DFT results

| formula | symmetry | system | theory | mean atomic volume [A^3/atom] | lab value |
|---|---|---|---|---|---|
| MgAs2 | I4122, no. 98 | - | GGA-PBEsol | 23.7 | - |
| β-Li3N | P63/mmc, no. 194 | - | GAM | 9.1 | Li3N (P6/mmm): volume = 11.36 Å³/atom (diffraction) |
| CaCd5 | P6/mmm | - | r²SCAN | 24.0 | - |
| Ag3Pd5 | Cmmm, no. 65 | -0.8% strain applied along the [010] axis | GGA-PBEsol | 15.2 | - |
| Ca2BiBr | R-3m | - | r²SCAN | 33.0 | - |
| Zr2PtS6 | P-3m1 | +2% uniaxial strain along [1-100] | DFT-LDA | 19.9 | - |
| gupeiite (Fe3Si) | - | -0.8% strain applied along the [001] axis | GGA-PBEsol | 10.5 | unstrained Fe3Si (Fm-3m): volume = 11.24 Å³/atom (diffraction) |
| wurtzite CdO | - | - | vdW-DF3-opt2 | 16.6 | CdO (Fm-3m): volume = 12.94 Å³/atom (diffraction) |